DFT results

r2SCAN+D3(BJ) run on ScAs3Se4Te2 (space group Cm) finished: lowest zone-centre optic mode frequency (negative when imaginary) = 23.00 cm^-1
r2SCAN meta-GGA run on ordered Mg0.5Zn0.5S0.5Se0.5 (space group Pmm2) finished: a-axis length = 3.981 Å, cell length b = 4.016 Å, cell parameter along the c axis = 5.678 Å, mass per unit volume = 3.671 g/cm3, average nearest-neighbor distance = 2.412 Å, shortest Se–neighbor distance in the first coordination shell = 2.452 Å
r2SCAN meta-GGA run on alpha-Si3N4 (space group P31c), (11-20) in-plane biaxial strain of +4.5% finished: εs = 8.1; vs experiment: unstrained Si3N4 (α, P31c): static permittivity 7.68 (CVD, at 35 GHz, density 3.15 g/cm3)
r2SCAN+rVV10 run on SrLa2S2F4 (space group I4/mmm), (001) in-plane biaxial strain of -1% finished: ΔE vs. the undeformed cell = 1.787 meV/atom, direction-averaged in-plane stress σip (positive for tension) = -1.623 GPa
r2SCAN meta-GGA run on ordered Na0.5Li0.5NbO3 (space group R3) finished: frequency of the highest optical mode at Γ in the computed cell = 797.0 cm^-1, energy of mixing ΔE_mix (reference states: LiNbO3 and NaNbO3, both in space group R-3) = 8.407 meV/atom
PET-OMat-S (machine-learned potential) run on WZnAl2 (space group I-4m2), (001) in-plane biaxial strain of -1% finished: lowest zone-centre optic mode frequency (negative when imaginary) = 133.9 cm^-1
r2SCAN meta-GGA run on CsKH2I4 (space group I422), at 1 GPa finished: theoretical direct band gap = 4.250 eV
GGA-PBEsol run on CaGaInS4 (space group P4/nbm) finished: εs = 15.9
HISS run on PdTeSe (space group P3m1) finished: V/N = 21.9 Å3/atom
HSE06 hybrid DFT run on TaSi (space group I41md) finished: V/N = 16.8 Å3/atom
r2SCAN meta-GGA run on SnHfO3 (space group R3m), -4.5% biaxial strain in the (0001) plane finished: theoretical Eg = 3.12 eV
r2SCAN meta-GGA run on Nb2Pd (space group Fmmm), -0.5% biaxial strain in the (100) plane finished: V/N = 16.7 Å3/atom
DFT-LDA run on YNiZnSi2 (space group I-4m2) finished: DOS within ~0.2 eV of EF = 0.234 states/eV per atom
GGA-PBEsol run on NaCl2 (space group I4/mmm) (remark: without LO-TO splitting) finished: highest Γ-point phonon frequency = 438 cm^-1
r2SCAN meta-GGA run on NaYIn2I6 (space group R3) (remark: doubtful) finished: harmonic average of the effective mass of holes over crystal directions = 1.851 m0
GFN1-xTB (tight binding) run on ordered AlP0.75As0.25 (space group P-4m2), (001) in-plane biaxial strain of -1% finished: V/N = 21.3 Å3/atom
PET-OMAD-S (machine-learned potential) run on CuNb2S5O (space group P1), ε_[010] = +1.5%, uniaxial finished: ΔE vs. the undeformed cell = 0.723 meV/atom, uniaxial tensile stress (negative in compression) = 0.764 GPa
HSE06 hybrid DFT run on WCuIrRh (space group F222) finished: DOS within ~0.4 eV of EF = 0.332 states/eV per atom
TASK run on rock-salt VC (space group Fm-3m), +3.38% shear strain between [110] and [001] finished: DOS within ~0.2 eV of EF = 0.504 states/eV per atom, average electron speed at the Fermi level = 5.191 10⁵ m/s
r2SCAN+SOC run on Nb4TaMo3 (space group P4/mmm) finished: V/N = 17.0 Å3/atom
DFT-LDA run on Ti2HfZn (space group I4/mmm), using the Ti2NbZn cell parameters finished: DOS within ~0.2 eV of EF = 0.736 states/eV per atom, average electron speed at the Fermi level = 2.608 10⁵ m/s
r2SCAN meta-GGA run on Ir3Pd3Ge2Si (space group Amm2) finished: heat of formation = -0.32 eV atom⁻¹
DFT-LDA run on KTlCu2Br2Cl2 (space group C2) finished: me* = 2.05 m0
GGA-PBEsol run on K2MgCl2I2 (space group I4/mmm) finished: heat of formation = -1.75 eV atom⁻¹
HSE06+D3 run on Ba2SCl2 (space group P-3m1) finished: theoretical direct band gap = 4.531 eV
MACE-MPA-0 (machine-learned potential) run on Hf2InN (space group R-3m) finished: lowest zone-centre optic mode frequency (negative when imaginary) = 78.31 cm^-1
r2SCAN+D3(BJ) run on TiRhSn (space group P63/mmc) finished: DOS within ~0.2 eV of EF = 0.633 states/eV per atom
HISS run on NiCu (space group Pm-3m) finished: net spin moment = 0.35 μB/atom
r2SCAN meta-GGA run on MoB3 (space group R-3m) finished: lowest zone-centre optic mode frequency (negative when imaginary) = 244.8 cm^-1
WC run on cubic Laves phase ZrCo2, ε_[001] = +0.8%, uniaxial finished: DOS within ~0.2 eV of EF = 1.271 states/eV per atom
HSE06 hybrid DFT run on ordered YTe0.5Se0.5 (space group R3m) finished: theoretical Eg = 0.00 eV
r2SCAN meta-GGA run on WP2 (space group Cmc21), (100) in-plane biaxial strain of -1% finished: a-axis length = 3.203 Å, cell length b = 11.06 Å, cell parameter along the c axis = 4.941 Å, mass per unit volume = 9.326 g/cm3, average nearest-neighbor distance = 2.256 Å, shortest P–neighbor distance in the first coordination shell = 2.145 Å; vs experiment: WP2 (orthorhombic Cmc2_1, Cmc21): a = 3.164, c = 4.98 Å (powder X-ray diffraction, on the paper's own axes); unstrained WP2 (MoP2 type, Cmc21): density 9.17 g/cm³